orthorhombic CoFe (#65), +0.75% uniaxial strain along [001]; GGA-PBEsol; density of states within about 0.2 eV of the Fermi energy: 0.890 states/eV per atom; avg. Fermi velocity vF: 3.587 10⁵ m/s; spin polarization near EF: -60.78 %; largest local magnetic moment (spin contribution): 2.559 μ_B; E(ε) − E(0): 0.425 meV atom⁻¹; uniaxial stress (+ tensile, − compressive): 2.013 GPa [measured: unstrained Fe0.5Co0.5 (alloy): ordered moment 2.9 μB (for Fe, neutron diffraction)]
Nb (Im-3m); revPBE; density of states within about 0.2 eV of the Fermi energy: 1.581 states/eV per atom; avg. Fermi velocity vF: 5.391 10⁵ m/s; unscreened plasma energy averaged over polarisation directions: 8.945 eV; mean ρ0 × λ over crystal directions: 4.018 10⁻¹⁶ Ω m² [measured: plasma energy 7.91 eV (from infrared Drude fit, optical), product of resistivity and mean free path 3.72 10⁻¹⁶ Ω m² (the material constant of Mayadas et al.)]
rhombohedral Na2ReMoO6 (#148), +2.4% shear strain between [1-100] and [0001]; vdW-DF-cx; density of states within about 0.2 eV of the Fermi energy: 0.272 states/eV per atom; E(ε) − E(0): 1.749 meV atom⁻¹; shearing stress: 2.389 GPa
orthorhombic W2CoPt (#25), at 8 GPa; r²SCAN; density of states within about 0.2 eV of the Fermi energy: 0.504 states/eV per atom; avg. Fermi velocity vF: 5.028 10⁵ m/s
tetragonal ordered In0.75Al0.25P (#121), on the lattice of In3AlSe4; LDA; density of states within about 0.2 eV of the Fermi energy: 0.871 states/eV per atom
tetragonal SbAlP2 (#115); LDA (VWN); density of states within about 0.2 eV of the Fermi energy: 0.353 states/eV per atom; avg. Fermi velocity vF: 5.058 10⁵ m/s
cubic Mn3Ge (#223); GGA-PBEsol; density of states within about 0.2 eV of the Fermi energy: 1.423 states/eV per atom; spin polarization near EF: 40.58 %; largest local magnetic moment (spin contribution): 0.757 μ_B [measured: Mn3Ge (D0_19, P63/mmc): ordered moment 2.4 μB (for Mn, 77 K, composition Mn3.4Ge)]
Ga (I-43d); LAK; density of states within about 0.2 eV of the Fermi energy: 0.359 states/eV per atom